DFT results

We ran GGA-PBEsol on Al3Ga5PSb7 in Pmm2, orthorhombic and found that its ΔE_f is -0.13 eV/atom.

When Bi2SbTe3 in P-3m1, trigonal (-1.5% [0001] uniaxial strain) is calculated with r2SCAN+D3(BJ), the strain energy is 0.651 meV per atom and the uniaxial stress (+ tensile, − compressive) is -0.410 GPa.

When Ni2Ag3F7 in I4/mmm, tetragonal (P = 16 GPa) is calculated with GGA-PBEsol, the average volume per atom is 11.2 A^3/atom.

When Pd2TeSe3 in Pc, monoclinic (under biaxial strain of -0.75% in the (010) plane) is calculated with rev-vdW-DF2, the a is 6.304 angstrom, the b is 6.365 angstrom, the c-axis length is 6.318 angstrom, the density ρ is 7.563 g/cm3, the average nearest-neighbour interatomic distance is 2.572 angstrom and the shortest center-to-vertex distance in the Te coordination polyhedron is 2.660 angstrom.

When BeNaKGeCl6 in R3, rhombohedral (under biaxial strain of +1% in the (0001) plane) is calculated with HSE, the lattice strain perpendicular to the (0001) planes is -1.460 %.

We ran rVV10 on Al4Pt2Mo2Nb in C222, orthorhombic (P = 4 GPa) and found that its density of states N(E) averaged over approximately E_F ± 0.2 eV is 0.776 states/eV per atom.

When SnPb3Se3Te in Amm2, orthorhombic ((001)-plane biaxial strain: -3%, cell clamped out of plane) is calculated with WC, the strain energy is 22.51 meV per atom and the average in-plane normal stress (+ tensile, − compressive) is -4.379 GPa.

We ran SevenNet-l3i5 (machine-learned potential) on Al4SnRhSc in P4/mmm, tetragonal ((100)-plane biaxial strain: +1%, cell clamped out of plane) and found that its strain energy is 2.398 meV per atom and its average in-plane normal stress (+ tensile, − compressive) is 2.043 GPa.

We ran DFT-LDA on AlFeCo7Ta3 in P3m1, trigonal (remark: doubtful: it includes the strain energy of another functional's geometry) and found that its ΔE_f is -0.25 eV/atom.

We ran GGA-PBEsol on TaLaSrBaO6 in Cm, monoclinic (-3% [001] uniaxial strain) and found that its electron effective mass m* is 0.81 m_0.

When lanthanum chromate(V) in I41/a, tetragonal is calculated with PBEsol+DMFT, the maximum PM-phase persistent d-shell moment is 0.966 μ_B, the largest instantaneous d-electron local moment is 1.806 μ_B and the quasiparticle mass renormalisation is 2.187.

We ran HSE06+D3 on C28H30O2S2 in P-1, triclinic (P = 4 GPa) and found that its maximum distance from O to its first-shell neighbors is 1.215 angstrom and its (V − V_0)/V_0 is -17.71 %.

We ran HSE on KTO in Pm-3m, cubic (under biaxial strain of +1% in the (110) plane) and found that its electron effective mass m* is 0.41 m_0. Measurements on KTaO3 (Pm-3m) find an electron mass of 0.5 m_e (density-of-states, degenerate n-type, Schottky barrier tunnelling).

When TiSHCl in R3m, rhombohedral (under biaxial strain of -1.6% in the (0001) plane) is calculated with B1WC, the calculated minimum direct band gap is 2.576 eV.

We ran PET-OMAD-S (machine-learned potential) on Cd4SSeTe2 in Cmmm, orthorhombic (remark: without LO-TO splitting) and found that its ω_max(Γ) is 175 cm⁻¹.

We ran PET-OMat-S (machine-learned potential) on Zn4Co2Y3 in P-6, hexagonal and found that its lowest q = 0 optical phonon frequency ν_opt (minus sign if imaginary) is 87.81 cm⁻¹.

We ran r²SCAN on Au2ScLuBa2Te6 in C2/m, monoclinic and found that its directional harmonic mean hole mass ⟨1/m_h*⟩⁻¹ is 0.278 m_0.

When Hf3NiCoSi4 in Cm, monoclinic is calculated with GGA-PBEsol, the average volume per atom is 14.7 A^3/atom.

When V3WO8 in Cmmm, orthorhombic (under biaxial strain of -2% in the (001) plane) is calculated with r²SCAN, the a is 6.345 angstrom, the b is 6.435 angstrom, the c-axis length is 5.941 angstrom, the density ρ is 6.362 g/cm3, the average nearest-neighbour interatomic distance is 1.909 angstrom and the shortest center-to-vertex distance in the W coordination polyhedron is 1.916 angstrom.

When CuNiCoW in Pmmm, orthorhombic is calculated with r²SCAN, the ΔE_f is 0.35 eV/atom.

We ran HSE06+D3(BJ) on SiCl2F3I in Cmce, orthorhombic (P = 0.5 GPa) and found that its calculated minimum direct band gap is 3.789 eV and its directional harmonic mean hole mass ⟨1/m_h*⟩⁻¹ is 1.232 m_0.

When LaCrSi in P4/nmm is calculated with MACE-MPA-0 (machine-learned potential), the Voigt–Reuss–Hill shear modulus is 16.41 GPa, the isotropic Young's modulus in the Voigt–Reuss–Hill (VRH) scheme is 44.76 GPa, the second-order elastic constant C11 is 81.00 GPa, the second-order elastic constant C12 is 27.51 GPa, the second-order elastic constant C13 is 48.59 GPa and the second-order elastic constant C33 is 90.15 GPa.

When TaTi4S7Se3 in P3m1 (on the lattice of TaSn4S7Se3) is calculated with HSE06+D3(BJ), the calculated electronic band gap is 0.00 eV.

When AlPd2 in P63/mmc, hexagonal is calculated with SCAN, the calculated electronic band gap is 0.00 eV.

We ran r²SCAN on Tl4Cs4Te4SeS in P-1, triclinic (under biaxial strain of -0.75% in the (001) plane) and found that its maximum distance from S to its first-shell neighbors is 2.639 angstrom and its lattice strain perpendicular to the (001) planes is 0.745 %.

We ran EAM (force field) on theta-CuAl2 in I4/mcm, tetragonal (under biaxial strain of -1.2% in the (100) plane) and found that its average volume per atom is 14.5 A^3/atom. As measured, unstrained CuAl2 (I4/mcm) has a volume of 14.96 Å³/atom (diffraction).

We ran MACE-MPA-0 (machine-learned potential) on α-cristobalite germania and found that its average volume per atom is 16.1 A^3/atom. Measurements on GeO2 (P42/mnm) find a volume of 9.22 Å³/atom (diffraction).

When Sc3Se2S2 in C2/m, monoclinic is calculated with N12, the density of states N(E) averaged over approximately E_F ± 0.2 eV is 0.473 states/eV per atom.

When silicon in C2/m, monoclinic ((010)-plane biaxial strain: +3.6%, cell clamped out of plane) is calculated with r²SCAN, the electron effective mass m* is 0.28 m_0. In experiments on unstrained Si (phase not stated), the electron mass is 0.19 m_e (lowest value of the anisotropic mass).

When zinc sulphide in P3m1, trigonal is calculated with GGA-PBEsol, the average volume per atom is 19.2 A^3/atom. Experimentally, ZnS (4-layer polytype, P63mc) has a volume of 19.81 Å³/atom (diffraction).

We ran SCAN on ZnCuScMg in F-43m, cubic and found that its calculated electronic band gap is 0.00 eV.

When AuCa2O2Cl in R-3m, rhombohedral (under biaxial strain of +2% in the (0001) plane) is calculated with rSCAN, the electron effective mass m* is 0.60 m_0.